{"compound": "cubic Ti₆GeSb", "space_group": "Pm3̄", "method": "PBEsol", "volume [Å³/atom]": 16.3}
{"compound": "TiCuGa2", "space_group": "Cmcm", "method": "r2SCAN+SOC", "electronic density of states near the Fermi level (within about 0.2 eV) [states/eV per atom]": 0.591}
{"compound": "tetragonal MnN", "space_group": "I4/mmm", "system": "biaxial ε_∥ = +2%, (100) plane", "method": "LDA", "net magnetic moment μ [μB per atom]": 0.00}
{"compound": "orthorhombic ordered CoS₀.₂₅Se₀.₇₅", "space_group": "Pmn2₁", "method": "PBEsol", "electronic density of states near the Fermi level (within about 0.4 eV) [states/eV per atom]": 0.679}
{"compound": "rhombohedral CsSe₃Cl", "space_group": "R3m", "method": "AM05", "remark": "doubtful", "electron effective mass m* [m_0]": 2.34}
{"compound": "tetragonal PdScLiGe", "space_group": "P4/nmm", "method": "LDA", "remark": "doubtful", "electronic density of states near the Fermi level (within about 0.4 eV) [states/eV per atom]": 0.482}
{"compound": "trigonal Al₆Eu₂CaGe₆", "space_group": "P3̄1m", "method": "optPBE-vdW", "electronic density of states near the Fermi level (within about 0.4 eV) [states/eV per atom]": 1.025, "spin polarization near E_F [%]": 88.20, "largest local magnetic moment (spin contribution) [μB]": 6.525}
{"compound": "trigonal VZr₂Hf₃N₆", "space_group": "P3m1", "method": "HISS", "volume [Å³/atom]": 11.2}
{"compound": "L12 GaFe₃", "space_group": "Pm3̄m", "system": "+0.75% [111] uniaxial strain", "method": "MACE-MPA-0 (machine-learned potential)", "strain energy per atom [meV atom⁻¹]": 0.490, "uniaxial stress (+ tensile, − compressive) [GPa]": 1.727}
{"compound": "tetragonal Pt₃Ta", "space_group": "I4/mmm", "method": "MACE-MPA-0 (machine-learned potential)", "lowest Γ-point phonon frequency excluding acoustic modes (imaginary reported as negative) [cm-1]": 77.47}
{"compound": "tetragonal Rh₂USi₂", "space_group": "I4/mmm", "method": "OFR2", "remark": "doubtful: it includes the strain energy of another functional's geometry", "ΔE_f [eV/atom]": -0.81}
{"compound": "ZnCdSe2", "space_group": "R3m", "method": "Stillinger-Weber (force field)", "volume [Å³/atom]": 25.1}
{"compound": "Ni2NbGe2", "space_group": "I4/mmm", "method": "PET-OMat-S (machine-learned potential)", "Voigt–Reuss–Hill shear modulus [GPa]": 46.42, "Young's modulus (Voigt–Reuss–Hill average) [GPa]": 127.6, "elastic stiffness constant C11 [GPa]": 204.0, "elastic stiffness constant C12 [GPa]": 160.9, "elastic stiffness constant C13 [GPa]": 141.4, "elastic stiffness constant C33 [GPa]": 231.6}
{"compound": "monoclinic C₆H₁₄Se₅", "space_group": "C2", "system": "at 3 GPa", "method": "HLE16", "remark": "doubtful", "hole effective mass m_h* harmonically averaged over directions [m_0]": 1.846}
{"compound": "triclinic C₃₀H₃₂N₂O₂", "space_group": "P1̄", "system": "at 2 GPa", "method": "r2SCAN+D3(BJ)", "remark": "without LO-TO splitting", "highest phonon wavenumber at q = 0 (without LO–TO splitting) [cm-1]": 3213}
{"compound": "Fe-langasite Fe₃Sr₃Si₂SbO₁₄", "system": "ferromagnetic alignment", "measured": "Fe3Sr3Si2SbO14 (P321): ordered moment = 4.31 μB (for Fe, 1.8 K, neutron powder diffraction)", "method": "PBEsol+SOC", "largest local magnetic moment (spin contribution) [μB]": 3.933, "largest magnitude of the atomic orbital moment μ_L [μB]": 0.016}
{"compound": "monoclinic FeLaC₂", "space_group": "Cc", "method": "HISS", "net magnetic moment μ [μB per atom]": 0.38}
{"compound": "tetragonal HfRb₄Se₄", "space_group": "I4̄2m", "method": "PBEsol", "volume [Å³/atom]": 47.9}
{"compound": "ZrNi2Ge", "space_group": "P63/mmc", "method": "PBEsol+DMFT", "computed E_g [eV]": 0.00}
{"compound": "monoclinic Mo₅Ta₂", "space_group": "C2/m", "method": "r2SCAN", "electronic density of states near the Fermi level (within about 0.2 eV) [states/eV per atom]": 0.477, "Voigt–Reuss–Hill shear modulus [GPa]": 111.7, "Young's modulus (Voigt–Reuss–Hill average) [GPa]": 292.4, "Poisson's ratio (Voigt–Reuss–Hill average)": 0.308, "v_L (polycrystal) [km/s]": 5.726, "speed of sound (shear waves, polycrystal) [km/s]": 3.013}
{"compound": "tetragonal Zn₃Cr", "space_group": "I4/mmm", "system": "ferromagnetic (100) planes stacked antiferromagnetically", "method": "r2SCAN", "net magnetic moment μ [μB per atom]": 0.00}
{"compound": "trigonal Al₅Co", "space_group": "P3̄m1", "method": "r2SCAN+SOC", "electronic density of states near the Fermi level (within about 0.2 eV) [states/eV per atom]": 0.403, "largest local magnetic moment (spin contribution) [μB]": 0.913, "largest magnitude of the atomic orbital moment μ_L [μB]": 0.035}
{"compound": "hexagonal WO₃", "space_group": "P6/mmm", "system": "under biaxial strain of +2% in the (112̄0) plane, other dimensions fixed", "measured": "unstrained WO3 (P21/c): smallest direct gap = 3.5 eV (direct optical gap, photoelectrochemical)", "method": "LDA", "computed direct band gap [eV]": 1.159}
{"compound": "W3MoSi8", "space_group": "Cmmm", "method": "MACE-MPA-0 (machine-learned potential)", "volume [Å³/atom]": 13.5}
{"compound": "Mg6OsS6O2", "space_group": "I4/mmm", "method": "HSE06", "volume [Å³/atom]": 16.8}
{"compound": "hexagonal Ni₅Mn", "space_group": "P6̄2m", "system": "biaxial ε_∥ = -1.5%, (0001) plane", "method": "r2SCAN", "electronic density of states near the Fermi level (within about 0.2 eV) [states/eV per atom]": 0.950, "spin polarization near E_F [%]": -68.36, "largest local magnetic moment (spin contribution) [μB]": 3.541}
{"compound": "trigonal Ga₂CuS₄", "space_group": "P3̄m1", "method": "LDA", "computed E_g [eV]": 0.00}
{"compound": "Ba2Fe2O5", "space_group": "P4/mmm", "system": "spins up-up-down-down", "method": "PBEsol+U", "net magnetic moment μ [μB per atom]": 0.00}
{"compound": "rhombohedral Pt₇Nb₆", "space_group": "R3̄m", "method": "r2SCAN+rVV10", "volume [Å³/atom]": 16.5}
{"compound": "monoclinic ordered YAs₀.₂₅P₀.₅Sb₀.₂₅", "space_group": "P2/m", "method": "r2SCAN", "theoretical density [g/cc]": 5.096, "average nearest-neighbor distance ⟨d_NN⟩ [Å]": 2.882}
{"compound": "tetragonal NbHfN", "space_group": "P4/nmm", "method": "HSE06", "ΔE_f [eV/atom]": -1.18}
{"compound": "rhombohedral S", "space_group": "R3̄", "method": "evGW@r2SCAN", "computed direct band gap [eV]": 4.790, "median optical transition energy E_med [eV]": 8.998}